ZrMoN₂ (P3̄m1), under uniaxial strain of +2% in the [11̄00] direction / PBE+SOC / calculated energy gap 0.00 eV
CSi2 (P3m1) / r²SCAN / elastic modulus C33 402.7 GPa / elastic modulus C44 72.87 GPa / Poisson's ratio (Hill) 0.239 / theoretical Vickers hardness (Hv, empirical model) 14.07 GPa / longitudinal sound velocity vl (polycrystalline) 9.588 km s⁻¹ / transverse elastic wave velocity in the polycrystal 5.614 km s⁻¹
L12 Fe₃Ge, under uniaxial strain of -0.5% in the [110] direction / PBEsol / atomic volume 11.6 A^3/atom; vs observed: unstrained Fe3Ge (P63/mmc): volume 12.21 Å³/atom (diffraction)
TaS₂, two-dimensional crystal, keeping the TaSe₂ lattice / WC / electronic density of states near the Fermi level (within about 0.2 eV) 0.851 states/eV per atom
CoSi (Pnma) / PBEsol / electronic density of states near the Fermi level (within about 0.2 eV) 0.554 states/eV per atom / spin polarisation of the electronic states near the Fermi level -10.74 % / maximum atom-resolved spin moment 0.186 μB
dhcp Pd / rev-vdW-DF2 / electronic density of states near the Fermi level (within about 0.2 eV) 2.148 states/eV per atom
Ni5Ge3 (C2/c), -1% biaxial strain in the (100) plane / PBEsol / electronic density of states near the Fermi level (within about 0.4 eV) 0.521 states/eV per atom / strain energy 2.255 meV atom⁻¹ / mean in-plane stress σ∥ (positive = tensile) -2.862 GPa
AlBN₂ (R3) / r²SCAN+D4 / conduction-band effective mass 0.53 m_e
ordered Sn₀.₅Ge₀.₅O₂ (Pmn2₁) / RPBE (remark: doubtful: it includes the strain energy of another functional's geometry) / formation enthalpy -1.39 eV per atom
ordered SrZr₀.₅Ti₀.₅O₃ (Pmm2) / PBE / formation enthalpy -3.21 eV per atom
SrTiO₃ (R3m), keeping the BaTiO₃ lattice / PBE / calculated minimum vertical band gap 3.356 eV; vs observed: unstrained SrTiO3 (perovskite, Pm-3m): smallest direct gap 3.75 eV (ellipsometry)
HfWCN (P3m1) / PBEsol / atomic volume 11.1 A^3/atom
wurtzite InN / PET-OMAD-S (machine-learned potential) / elastic modulus C44 43.53 GPa / Poisson's ratio (Hill) 0.331 / theoretical Vickers hardness (Hv, empirical model) 7.419 GPa / longitudinal sound velocity vl (polycrystalline) 5.319 km s⁻¹ / transverse elastic wave velocity in the polycrystal 2.671 km s⁻¹ / ΘD (elastic) 357.5 K; vs observed: Vickers hardness 11.2 GPa, Debye temperature 660 K (calorimetric, fit over narrow temperature range, heat capacity Debye fit); InN (P63mc): C44 55 GPa (film, grazing-incidence inelastic x-ray scattering)
WMo₂VS₈ (Imm2) / PBE (remark: doubtful: it includes the strain energy of another functional's geometry) / formation enthalpy -0.89 eV per atom
ZrMoS₄ (P2/m), pressure: 8 GPa / rev-vdW-DF2 / electronic density of states near the Fermi level (within about 0.2 eV) 0.530 states/eV per atom
NiO (Fm3̄m), biaxially strained by +0.8% in the (110) plane / PBE (remark: not the ground state) / electronic density of states near the Fermi level (within about 0.2 eV) 0.522 states/eV per atom / Fermi velocity averaged over the Fermi surface 2.807 10⁵ m/s / spin polarisation of the electronic states near the Fermi level 9.99 % / maximum atom-resolved spin moment 1.483 μB; vs observed: unstrained NiO (rock salt, Fm-3m): ordered moment 2 μB (for Ni)
ordered Cd₀.₅Zn₀.₅S (P3m1) / PET-OMat-S (machine-learned potential) (remark: without LO-TO splitting) / top zone-centre optical mode 309 cm⁻¹
zinc-blende AlAs, (001) in-plane biaxial strain of +1%, no out-of-plane cell relaxation / GW (G₀W₀@PBE) / calculated minimum vertical band gap 2.270 eV; vs observed: unstrained AlAs (zinc blende, F-43m): smallest direct gap 3.03 eV (300 K)
HfVO₄ (P2₁), treated as non-magnetic / PBEsol / atomic volume 10.1 A^3/atom
PdNi₃GeSi (Pmma) / revPBE / calculated energy gap 0.00 eV
TiNbSi₂ (Pmmm), under uniaxial strain of +1.5% in the [010] direction / PBEsol / electronic density of states near the Fermi level (within about 0.2 eV) 0.588 states/eV per atom / Fermi velocity averaged over the Fermi surface 4.587 10⁵ m/s
Ti₂Nb₂VN₅ (I4mm), biaxially strained by +1% in the (100) plane / BLYP / atomic volume 10.6 A^3/atom
Na2KInF6 (Fm-3m) / PBEsol / atomic volume 18.2 A^3/atom
ordered AlSe₀.₅S₀.₅ (P6̄m2) / PET-MAD-S 1.6+D3(BJ) (machine-learned potential) / atomic volume 23.4 A^3/atom
ZrHfGe2Si2 (C2), -2.25% uniaxial strain along [001] / WC / electronic density of states near the Fermi level (within about 0.2 eV) 0.308 states/eV per atom
HfZrN (Cmmm), biaxially strained by -1.6% in the (100) plane / PBE / D(EF) 0.459 states/eV per atom / mean in-plane stress σ∥ (positive = tensile) -6.898 GPa
PtPdSe₄ (P2₁/c), pressure: 1 GPa / rev-vdW-DF2 / length of lattice vector a 5.871 Å / lattice parameter b 5.959 Å / cell parameter along the c axis 7.170 Å / ρ 8.174 g cm⁻³ / average distance from each atom to its closest neighbor 2.459 Å / distance from selenium to the closest atom in its first coordination shell 2.447 Å
BPO4 (C2) / MS2 (remark: doubtful: it includes the strain energy of another functional's geometry) / energy relative to the ordered P3121 structure 235.1 meV atom⁻¹
ordered Ga₀.₈Al₀.₂N (Cm) / HSE06@PBE / calculated energy gap 3.20 eV; vs observed: Ga0.8Al0.2N (alloy, P63mc): band gap 3.81 eV (film, photoluminescence peak)
TiWO₅ (Pmn2₁), (100) in-plane biaxial strain of +1.5%, no out-of-plane cell relaxation / PBE / conduction-band effective mass 0.82 m_e
cubic perovskite BaZrO₃, shear strain of +0.75% between the [001] and [110] directions / PBE / calculated minimum vertical band gap 3.355 eV; vs observed: unstrained BaZrO3 (cubic perovskite, Pm-3m): smallest direct gap 5.3 eV (Gamma-Gamma)
PbCd₅Se₆ (P3m1) / MACE-MPA-0 (machine-learned potential) / atomic volume 31.8 A^3/atom